As measured, NaCl (Fm-3m) has a shear modulus of 15 GPa (300 K), a Young's modulus of 39.96 GPa, a C11 of 48.7 GPa (single crystal, 300 K), a C12 of 12.4 GPa (rock-salt, single crystal, 298 K), a C44 of 12.8 GPa (B1 rocksalt, 300 K, earlier experiment) and a Poisson's ratio of 0.252 (rock salt, 297 K, Hill average from single-crystal constants, resonance). We ran DFT-PBEsol on rock salt NaCl (Fm3̄m) and found that its Hill-averaged shear modulus GH is 15.26 GPa, its Young's modulus (Voigt–Reuss–Hill average) is 38.29 GPa, its C11 is 55.24 GPa, its C12 is 11.34 GPa, its C44 is 11.92 GPa and its ν_VRH is 0.254.
We ran PET-OMAD-S (machine-learned potential) on cubic lanthanum monoselenide (LaSe) (Fm3̄m) (using the LaS cell parameters) and found that its Hill-averaged shear modulus GH is 25.41 GPa, its Young's modulus (Voigt–Reuss–Hill average) is 70.85 GPa, its C11 is 270.6 GPa, its C12 is 32.39 GPa, its C44 is 1.40 GPa and its ν_VRH is 0.394.
We ran PET-OMAD-S (machine-learned potential) on orthorhombic K₂AgP (Cmcm) and found that its Hill-averaged shear modulus GH is 13.30 GPa, its Young's modulus (Voigt–Reuss–Hill average) is 33.57 GPa, its ν_VRH is 0.262, its longitudinal wave velocity of the polycrystalline aggregate is 3.533 km s⁻¹, its isotropic aggregate VS is 2.006 km s⁻¹ and its θD from the mean sound velocity is 220.6 K.
In experiments on Ti (P6/mmm), the shear modulus is 60 GPa (polycrystal, resonant ultrasound) and the Young's modulus is 152 GPa (polycrystal, resonant ultrasound). In experiments on Ti (P63/mmc), the Poisson's ratio is 0.34 (>99% pure) and the transverse speed of sound is 3.11 km/s (polycrystal, 293 K). In experiments on Ti (hcp, P63/mmc), the longitudinal speed of sound is 6021 m/s (polycrystal). When omega-titanium is calculated with PET-OMAD-S (machine-learned potential), the Hill-averaged shear modulus GH is 51.67 GPa, the Young's modulus (Voigt–Reuss–Hill average) is 132.6 GPa, the energy relative to hcp is -19.96 meV atom⁻¹, the ν_VRH is 0.283, the longitudinal wave velocity of the polycrystalline aggregate is 5.947 km s⁻¹ and the isotropic aggregate VS is 3.270 km s⁻¹.
When VW (Pm-3m) is calculated with PET-OMAD-S (machine-learned potential), the Hill-averaged shear modulus GH is 61.28 GPa, the Young's modulus (Voigt–Reuss–Hill average) is 169.1 GPa, the highest phonon frequency at q = 0 for the cell used in the calculation is 295.5 cm^-1, the enthalpy of mixing ΔH_mix with respect to pure Im3̄m vanadium and Im3̄m tungsten is -85.63 meV atom⁻¹, the ν_VRH is 0.380 and the longitudinal wave velocity of the polycrystalline aggregate is 4.805 km s⁻¹.
When rock salt barium monosulfide is calculated with DFT-PBEsol, the Hill-averaged shear modulus GH is 25.98 GPa, the Young's modulus (Voigt–Reuss–Hill average) is 65.72 GPa, the C11 is 104.5 GPa, the C12 is 17.65 GPa, the C44 is 18.17 GPa and the ν_VRH is 0.265.
Experimentally, HfN (Fm-3m) at ambient pressure has a shear modulus of 141 GPa (isotropic average), a C11 of 679 GPa (295 K, neutron scattering) and a Poisson's ratio of 0.28 (sound velocity). Experimentally, HfN (rock salt, Fm-3m) at ambient pressure has a Young's modulus of 411 GPa, a C12 of 119 GPa and a C44 of 150 GPa. We ran PET-OMAD-S (machine-learned potential) on rock-salt HfN (Fm-3m) (at 6 GPa) and found that its Hill-averaged shear modulus GH is 163.0 GPa, its Young's modulus (Voigt–Reuss–Hill average) is 405.6 GPa, its C11 is 624.1 GPa, its C12 is 84.58 GPa, its C44 is 114.8 GPa and its ν_VRH is 0.244.
Measurements on PbTiO3 (P4mm) at ambient pressure find a Young's modulus of 81 GPa (298 K). Measurements on PbTiO3 (perovskite, P4mm) at ambient pressure find a C12 of 97 GPa (300 K, Brillouin scattering). Measurements on PbTiO3 (tetragonal, P4mm) at ambient pressure find a C11 of 237 GPa and a C13 of 70 GPa. When tetragonal perovskite lead(II) titanate (at 10 GPa) is calculated with DFT-PBEsol, the Hill-averaged shear modulus GH is 85.41 GPa, the Young's modulus (Voigt–Reuss–Hill average) is 223.6 GPa, the C11 is 366.0 GPa, the C12 is 147.0 GPa and the C13 is 134.2 GPa.
When trigonal InAlPAs (P3m1) is calculated with DFT-PBEsol, the Hill-averaged shear modulus GH is 34.27 GPa, the Young's modulus (Voigt–Reuss–Hill average) is 88.29 GPa, the C11 is 119.2 GPa, the C12 is 49.87 GPa and the C13 is 36.50 GPa.
We ran DFT-PBEsol on orthorhombic HfPtSi (Pnma) and found that its Hill-averaged shear modulus GH is 111.2 GPa, its Young's modulus (Voigt–Reuss–Hill average) is 283.4 GPa, its ν_VRH is 0.275, its longitudinal wave velocity of the polycrystalline aggregate is 5.035 km s⁻¹, its isotropic aggregate VS is 2.806 km s⁻¹ and its θD from the mean sound velocity is 371.1 K.
Experiment gives TaC (B1, Fm-3m) at ambient pressure a shear modulus of 220 GPa (300 K), a C11 of 550 GPa (single crystal, neutron data), a C12 of 150 GPa (single crystal, neutron data) and a C44 of 153 GPa (single crystal, ultrasonics). Experiment gives TaC (Fm-3m) at ambient pressure a Young's modulus of 560 GPa and a Poisson's ratio of 0.24 (298 K). When rock salt tantalum(IV) carbide (at 5 GPa) is calculated with PET-OMAD-S (machine-learned potential), the Hill-averaged shear modulus GH is 161.5 GPa, the Young's modulus (Voigt–Reuss–Hill average) is 416.1 GPa, the C11 is 709.1 GPa, the C12 is 136.8 GPa, the C44 is 108.0 GPa and the ν_VRH is 0.288.
We ran PET-OMAD-S (machine-learned potential) on trigonal Ga₂InP₃ (P3m1) and found that its Hill-averaged shear modulus GH is 36.49 GPa, its Young's modulus (Voigt–Reuss–Hill average) is 93.62 GPa, its C11 is 125.8 GPa, its C12 is 46.29 GPa, its C13 is 39.77 GPa and its C33 is 143.8 GPa.